compound & space group & system & experiment & theory & remark & result \\
\hline
alpha-VAg$_3$O$_4$ & - & -0.75% biaxial strain in the (001) plane & unstrained VAg3O4 (C2/c): static permittivity = 13 (polycrystal, 92% dense, 298 K, AC impedance spectroscopy) & r²SCAN & - & static dielectric constant ε$_0$ 10.5 \\
Al$_2$CoIr & P4/mmm & +1% uniaxial strain along [110] & - & PBEsol & - & total magnetic moment per atom 0.05 Bohr magnetons per atom \\
Ag$_6$MgCl$_8$ & Fm$\bar{3}$m & - & - & PBEsol & - & elastic tensor component C$_{44}$ 5.98 GPa \\
Zr$_3$HfS$_8$ & Amm2 & - & - & PBEsol & - & computed direct gap E$_g$,dir 0.838 eV \\
NiIrRu$_2$Si$_8$ & R3m & at 20 GPa & - & PET-OMAD-S (machine-learned potential) & - & volume 13.1 Å³ per atom \\
SnGeO$_4$ & - & isolated sheet, +1.6% uniaxial strain along a shortest lattice vector & - & PBE+D3(BJ) & - & strain energy E$_s$ 2.496 meV per atom; in-plane uniaxial stress (+ tensile, − compressive) 1.780 N/m \\
WTaHf & Imma & - & - & PBE & - & ρ 15.67 g/cm3; mean NN distance 2.864 Å; unit-cell parameter a 5.378 Å; unit-cell parameter b 5.564 Å; cell parameter along the c axis 7.696 Å; mean bond length between the Ta site and its 6 nearest neighbours 2.746 Å \\
MoSTe & R3m & at 1 GPa & - & LDA & doubtful: the gap is so narrow that the bands may be inverted & orientationally averaged effective hole mass (harmonic average) 0.733 m_e \\
MnBO$_3$ & R$\bar{3}$ & - & - & LAK & - & total magnetic moment per atom 0.20 Bohr magnetons per atom \\
zinc-blende GaP & F$\bar{4}$3m & - & shear modulus = 56 GPa (polycrystal, 298 K), Young's modulus = 140 GPa, C11 = 141.2 GPa (cubic ZnS structure), C12 = 62.5 GPa (cubic, single crystal), C44 = 70.47 GPa (zincblende, single crystal, 300 K, n-type, 1-8e16 cm-3) & PBEsol & - & G$_{Hill}$ 53.54 GPa; E$_{Hill}$ 132.9 GPa; elastic tensor component C$_{11}$ 135.4 GPa; elastic tensor component C$_{12}$ 60.44 GPa; elastic tensor component C$_{44}$ 67.95 GPa \\
NiSnV2O8 & C2/m & - & - & LDA & doubtful & orientationally averaged effective hole mass (harmonic average) 2.048 m_e \\
Nb & Im$\bar{3}$m & - & bulk modulus = 170.3 GPa (bcc) & GFN1-xTB (tight binding) & - & bulk modulus B$_0$ 99 GPa \\
C54 TiSi2 & Fddd & +2% biaxial strain in the (001) plane & - & MACE-MPA-0 (machine-learned potential) & - & strain energy E$_s$ 9.244 meV per atom; mean in-plane normal stress in the tension-positive convention 5.268 GPa \\
GaIn$_3$ & Cmmm & - & - & r²SCAN & without LO-TO splitting & top zone-centre optical mode 123 1/cm \\
3R-MoS$_2$ & - & at 4 GPa & MoS2 (3R, R3m) at ambient pressure: density = 5.0098 g/cm³ (single crystal); MoS2 (molybdenite-3R, R3m) at ambient pressure: a = 3.16, c = 18.45 Å & PBE+D3(BJ) & - & unit-cell parameter a 3.122 Å; cell parameter along the c axis 17.21 Å; ρ 5.488 g/cm3; mean NN distance 2.386 Å; smallest first-neighbour distance of molybdenum 2.385 Å; longest Mo bond length in the first coordination shell 2.387 Å \\
GeSn$_2$N$_4$ & I$\bar{4}$2d & - & - & PET-MAD-S 1.6 (machine-learned potential) & - & volume 13.6 Å³ per atom \\
Au$_2$Pt$_3$Ag & C2 & - & - & r²SCAN & - & smallest first-neighbour distance of silver 2.820 Å; longest Ag bond length in the first coordination shell 2.905 Å \\
GaRe$_3$ & Cmcm & - & - & LDA & - & average DOS within approximately ±0.2 eV of the Fermi level 0.531 states/eV per atom \\
Co3Ni4Sn4 & P3m1 & - & - & LDA & - & total magnetic moment per atom 0.00 Bohr magnetons per atom \\
In$_4$As$_3$Sb & Amm2 & - & - & PBEsol & doubtful & G$_{Hill}$ 23.88 GPa; E$_{Hill}$ 62.05 GPa; Poisson's ratio (Voigt–Reuss–Hill average) 0.299; calculated Vickers hardness (empirical relation) 3.607 GPa; longitudinal wave speed c$_L$ in a polycrystal 3.853 km s⁻¹; polycrystalline transverse sound velocity 2.064 km s⁻¹ \\
InZrMgC & P$\bar{6}$m2 & - & - & SevenNet-l3i5 (machine-learned potential) & - & lowest optical phonon frequency at Γ (imaginary shown as negative) 33.98 1/cm \\
Na$_7$KB$_4$O$_{10}$ & P1 & - & - & PBE+D3 & - & electron effective mass m* 0.52 m_e \\
InNiSb & Pna21 & - & - & PBE & - & largest on-site spin moment 0.000 μ_B \\
AsF5 & I4/m & at 1 GPa & - & PBE+D3(BJ) & without LO-TO splitting & top zone-centre optical mode 736 1/cm \\
wurtzite AlN & P63mc & +0.75% biaxial strain in the (0001) plane & unstrained AlN (2H, P63mc): density = 3.26 g/cm³; unstrained AlN (wurtzite, P63mc): a = 3.11, c = 4.97 Å & PBE & - & unit-cell parameter a 3.152 Å; cell parameter along the c axis 4.995 Å; ρ 3.167 g/cm3; mean NN distance 1.911 Å; smallest first-neighbour distance of aluminum 1.911 Å; longest Al bond length in the first coordination shell 1.916 Å \\
MoZrHf$_2$O$_8$ & Pmm2 & - & - & PET-OMat-S (machine-learned potential) & without LO-TO splitting & top zone-centre optical mode 653 1/cm \\
Fe3GeS4O & P-6m2 & - & - & PBE & - & volume 17.0 Å³ per atom \\
GeZnO2 & Pmc21 & - & - & SevenNet-l3i5 (machine-learned potential) & doubtful: it relaxed to a cell whose proportions differ from the given one's by over 8%; without LO-TO splitting & top zone-centre optical mode 625 1/cm \\
LaYPt4Si4 & Cmmm & -1% uniaxial strain along [100] & - & optB88-vdW & - & average DOS within approximately ±0.2 eV of the Fermi level 0.376 states/eV per atom \\
Tl3AsO3 & R3m & - & - & PBEsol & without LO-TO splitting & top zone-centre optical mode 635 1/cm \\
In2GaAlS6 & Cm & - & - & PBE & - & orientationally averaged effective hole mass (harmonic average) 1.046 m_e \\
Pb5Se3Te2 & C2/m & -0.5% biaxial strain in the (001) plane & - & GFN1-xTB (tight binding) & - & volume 27.3 Å³ per atom \\